First-principles data

crystal, symmetry, system, functional, remark, result, experimental value
cubic CsGeBr3, -, -, DFT (r2SCAN), -, theoretical minimum direct band gap 0.687 eV, -
alpha-LiIO3, -, (0001) plane strained biaxially by +2%, GW (G0W0 from PBE), -, theoretical minimum direct band gap 5.807 eV, -
FeSb2, #58, "input symmetry: Pnn2, No. 34", DFT (PBEsol), -, relative total energy (Pnnm phase taken as zero) 0.00 meV atom⁻¹, -
BaPbSn2O6, #123, -, DFT (PBEsol), -, ΔHf -1.86 eV/atom, -
CaMg2Sb2, #164, (10-10) plane strained biaxially by -1.2%, DFT (PBEsol), -, atomic volume 27.3 Å^3/atom, unstrained CaMg2Sb2 (P-3m1): volume 28.51 Å³/atom (diffraction)
ReSSe, #186, under 4 GPa, DFT-LDA, -, theoretical E_gap 0.00 eV, "ReSSe (alloy, P-1) at ambient pressure: optical gap 1.39 eV (exciton peak in optical absorption)"
ordered Mg0.5Zn0.5HfO3, #146, -, DFT (PBEsol), -, electron effective mass 0.41 m_0, -
VMoS2Se2, P-6m2, on the lattice of TaMoS2Se2, DFT (PBE), -, D(E) averaged from about 0.2 eV below to about 0.2 eV above EF 0.145 states/eV per atom; spin polarization near EF -25.02 %; maximum local spin moment 1.145 μ_B, -
GaAl3N4, P-43m, +1.6% biaxial strain in the (001) plane, DFT (PBEsol), -, total (electronic + ionic) dielectric constant 9.1, -
SbBa3, #225, -, MACE-MPA-0 (machine-learned potential), without LO-TO splitting, highest phonon wavenumber at q = 0 (without LO–TO splitting) 45 cm⁻¹, -
ordered Ba0.5Ca0.5TiO3, #123, (001) plane strained biaxially by +0.5%, PET-MAD-S 1.6+D3(BJ) (machine-learned potential), -, min. optical phonon freq. at Γ (imag. as negative) -147.6 cm⁻¹, -
PbSi5C3Ge3, P3m1, -, revPBE, -, D(E) averaged from about 0.4 eV below to about 0.4 eV above EF 0.268 states/eV per atom, -
TiNbSi2, #166, -, DFT (PBEsol), -, min. optical phonon freq. at Γ (imag. as negative) 195.6 cm⁻¹, -
ordered In0.5Ga0.5N, #8, under uniaxial strain of -3% in the [001] direction, PET-MAD-S 1.6 (machine-learned potential), -, atomic volume 13.2 Å^3/atom, -
MoS2, -, "sheet, -1.5% uniaxial strain along a shortest lattice vector", GFN1-xTB (tight binding), -, electron effective mass 0.54 m_0, -
ordered ZnS0.5Se0.5, #166, -, DFT-LDA, -, ΔHf -0.50 eV/atom, -
SnCdO2, #129, -, rev-vdW-DF2, -, atomic volume 16.4 Å^3/atom, -
TaCo3, #166, under uniaxial strain of +1.5% in the [0001] direction, EAM (force field), -, atomic volume 12.3 Å^3/atom, unstrained TaCo3 (R-3m): volume 12.21 Å³/atom (diffraction)
Rb5Au3, #156, -, DFT (PBE), doubtful, atomic volume 57.7 Å^3/atom, -
PbFe3Mn4O12, R-3, -, PBE+U, -, a-axis length 10.66 Å; cell parameter along the c axis 6.567 Å, -
CoNi3, #123, -, PET-OMat-S (machine-learned potential), without LO-TO splitting, highest phonon wavenumber at q = 0 (without LO–TO splitting) 250 cm⁻¹, -
CoAg3Cu2Sn6, P-3m1, -, DFT (PBE), -, D(E) averaged from about 0.4 eV below to about 0.4 eV above EF 0.513 states/eV per atom, -
ordered Zr0.5Hf0.5TaSi, #38, under 6 GPa, DFT-LDA, -, D(E) averaged from about 0.2 eV below to about 0.2 eV above EF 0.741 states/eV per atom, -
Mg2ZnO3, P-3m1, -, DFT (PBE), -, min. optical phonon freq. at Γ (imag. as negative) 130.5 cm⁻¹; mean high-frequency relative permittivity 3.741; zero-frequency electronic refractive index (directional average) 1.934; refractive index difference ne − no -0.019, -
ordered Sc0.5In0.5N, #156, under 5 GPa, DFT (PBE), doubtful, hole effective mass (harmonic mean over directions) 0.613 m_0, -
bridgmanite (MgSiO3), -, under uniaxial strain of +0.75% in the [100] direction, DFT-LDA, -, "hole effective mass (harmonic mean over directions) 1.406 m_0; strain energy 0.730 meV atom⁻¹; uniaxial stress (+ tensile, − compressive) 3.634 GPa", -
TiNb2CN2, #107, -, PET-OMat-S (machine-learned potential), -, arithmetic mean of the Voigt and Reuss shear moduli 152.3 GPa; E_VRH 385.3 GPa; elastic stiffness coefficient c11 488.2 GPa; elastic stiffness coefficient c12 231.2 GPa; elastic stiffness coefficient c13 127.2 GPa; elastic stiffness coefficient c33 514.5 GPa, -
AlCu, #166, (10-10) plane strained biaxially by +1%, EAM (force field), -, strain energy 2.164 meV atom⁻¹; average in-plane stress (σxx + σyy)/2 (tensile > 0) 2.566 GPa, -
ordered Cd0.5Zn0.5Br2, -, "ultrathin sheet, lattice parameters set to CdZnCl4 values", hybrid DFT (HSE06), -, theoretical minimum direct band gap 4.729 eV, -
TiSSe, #11, -, PBE+D3(BJ), -, atomic volume 19.3 Å^3/atom, -
Rb2NiTe2, Immm, -1% uniaxial strain along [010], DFT (PBE), -, distance from Rb to its farthest first-shell neighbor 4.640 Å; mean ε_trans 0.219 %, -
Sr3HfTi2O9, P4/mmm, -, DFT (PBEsol), doubtful: it includes the strain energy of another functional's geometry, ΔHf -3.30 eV/atom, -